DFT results

PBEsol run on ZrMoSi4C6 (#25) finished: electronic DOS in a window of about ±0.4 eV centered on the Fermi energy = 0.189 states/eV per atom
PBEsol run on Ni2Mo3O8 (P63mc), -1% uniaxial strain along [0001] (remark: doubtful: a label or description may not fit the structure that was computed) finished: electronic DOS in a window of about ±0.4 eV centered on the Fermi energy = 0.413 states/eV per atom, spin polarisation near the Fermi level = -32.81 %, largest atomic spin magnetic moment = 1.449 μB, energy difference ΔE with respect to the unstrained lattice = 0.639 meV atom⁻¹, tension-positive uniaxial stress = -1.442 GPa; vs lab value: unstrained Ni2Mo3O8 (hexagonal, polar honeycomb M2Mo3O8 type, P63mc): ordered moment = 1.47 μB (single crystal, for Ni, 2 K, single-crystal neutron diffraction)
HSE06 run on Ag7AuAl2Sb (#8) finished: electronic DOS in a window of about ±0.4 eV centered on the Fermi energy = 0.249 states/eV per atom
MS1 run on Ta6Te (C2/c) finished: electronic DOS in a window of about ±0.4 eV centered on the Fermi energy = 0.678 states/eV per atom
r²SCAN+rVV10 run on GeSi4C (#156) finished: electronic DOS in a window of about ±0.4 eV centered on the Fermi energy = 0.214 states/eV per atom
LDA run on Sc6Ru3Ir2 (#71) finished: electronic DOS in a window of about ±0.4 eV centered on the Fermi energy = 0.586 states/eV per atom
PBEsol run on Mg2Hf2SbAs (#63) finished: electronic DOS in a window of about ±0.4 eV centered on the Fermi energy = 0.419 states/eV per atom
r2SCAN run on Hf3Zr6Ti3Fe2Se4 (#157) finished: electronic DOS in a window of about ±0.4 eV centered on the Fermi energy = 0.722 states/eV per atom
TM run on Hf3ZrSe7Te (P3m1) finished: electronic DOS in a window of about ±0.4 eV centered on the Fermi energy = 0.178 states/eV per atom
r2SCAN run on Sn3Pb3C4Ge2 (#25), uniaxially strained by -2% along [100] finished: electronic DOS in a window of about ±0.4 eV centered on the Fermi energy = 0.145 states/eV per atom, energy difference ΔE with respect to the unstrained lattice = 3.590 meV atom⁻¹, tension-positive uniaxial stress = -2.594 GPa
AM05 run on W2MnPtNi2 (#99) finished: electronic DOS in a window of about ±0.4 eV centered on the Fermi energy = 0.915 states/eV per atom, largest atomic spin magnetic moment = 2.638 μB
TM run on Ti3VC2P2 (#156) finished: electronic DOS in a window of about ±0.4 eV centered on the Fermi energy = 0.463 states/eV per atom